formula  space group  case  experimental value  theory  remark  result
rhombohedral IrCo3GeSi3  R3  -  -  DFT-PBEsol  -  cell length a 6.378 angstrom; unit cell dimension c 7.915 angstrom
trigonal ordered ZnS0.5Se0.5  P3m1  neutral S-on-Se antisite defect (S_{Se}) (site 2 of 2), cell size N_atoms = 32  -  HSE06@PBE  -  calculated widest DOS gap near the Fermi level E_F 2.377 eV; calculated E_LUMO − E_HOMO 2.377 eV
Ge2SbGaTe5  P3m1  -  -  rev-vdW-DF2  doubtful: it includes the strain energy of another functional's geometry  E_form -0.14 eV/atom
tetragonal ordered PbZr0.5Ti0.5O3  I4mm  F incorporated on the O sublattice (F_{O}) (site 2 of 3), F doping level: 16.7%  -  DFT-r2SCAN  -  cell length a 5.766 angstrom; unit cell dimension c 8.603 angstrom; doped-site bond distance d_avg, averaged over the 2 nearest neighbours 2.317 angstrom; volume change per atom 5.447 %
monoclinic ordered W0.5Mo0.5S2  Cm  free-standing 2D crystal, 1-layer  bulk W0.5Mo0.5S2 (alloy, 2H, P63/mmc): smallest direct gap = 1.94 eV (80 K, reflectance spectroscopy)  PBE0@PBE  -  calculated lowest direct band-gap energy E_dir 3.025 eV
monoclinic ordered In0.75Al0.125Ga0.125P  Pm  -  -  MACE-MPA-0 (machine-learned potential)  -  arithmetic mean of the Voigt and Reuss shear moduli 30.80 GPa; Hill Young's modulus E_H 80.76 GPa; largest normal-mode wavenumber at the simulation cell's Brillouin-zone center 397.8 cm^-1; ΔH_mix relative to In3AlP4 (R3m) and In3GaP4 (R3m) 0.651 meV per atom; ν (Hill average) 0.311; Vickers hardness H_V from an empirical formula 4.651 GPa
monoclinic ordered Ge0.3Si0.7  Cm  neutral Ge self-interstitial (Ge_{i}), cell size N_atoms = 30  -  DFT (LDA)  -  calculated E_LUMO − E_HOMO 0.000 eV
triclinic ordered Si0.5Sn0.5  P1  neutral Si self-interstitial (Si_{i}), 24-atom simulation cell, Si-rich chemical potentials  -  DFT-PBEsol  -  energy of formation 2.10 eV